Mg3ZnGe2O8 (P-3m1) was studied in DFT-PBEsol, where its volume equals 11.0 Å³ per atom.

SrSiO3 (strontium metasilicate) (P212121) was studied in rigid-ion Morse (force field), where its volume equals 14.9 Å³ per atom. In experiments on SrSiO3 (C2/c), the volume is 14.87 Å³/atom (293 K, diffraction).

HfZr2TiO8 (Pm) (+1% (001) biaxial strain) was studied in MACE-MPA-0+D3(BJ) (machine-learned potential), where its volume equals 20.4 Å³ per atom.

Within r2SCAN+SOC, YCu2Al3 (P6/mmm) is found to have a volume of 16.4 Å³ per atom.

In2Al3AsBi4 (R3m) was studied in DFT-HSE06, where its volume equals 32.5 Å³ per atom.

Within PET-OMat-S (machine-learned potential), antifluorite lithia (uniaxial strain ε = +3% along [111]) is found to have a volume of 8.4 Å³ per atom. Measurements on unstrained Li2O (Fm-3m) find a volume of 8.23 Å³/atom (diffraction).

K4SiGeP4 (I222) was studied in PET-MAD-S 1.6+D3(BJ) (machine-learned potential), where its volume equals 27.0 Å³ per atom.

CsK2BiF6 (R3) (3 GPa) was studied in PET-MAD-S 1.6 (machine-learned potential), where its volume equals 19.3 Å³ per atom.

InGa2P2Sb (Imm2) (uniaxial strain ε = -1.5% along [010]) was studied in DFT-r2SCAN, where its volume equals 24.5 Å³ per atom.

Within DFT-r2SCAN, TaIrSi (F-43m) is found to have a volume of 17.3 Å³ per atom. As measured, TaIrSi (Pnma) has a volume of 14.64 Å³/atom (diffraction).

WPt3 (P63/mmc) was studied in DFT-r2SCAN, where its volume equals 15.3 Å³ per atom.

HfPtSi (Imm2) was studied in PET-OMAD-S (machine-learned potential), where its volume equals 16.2 Å³ per atom. In the lab, HfPtSi (Pnma) shows a volume of 15.91 Å³/atom (diffraction).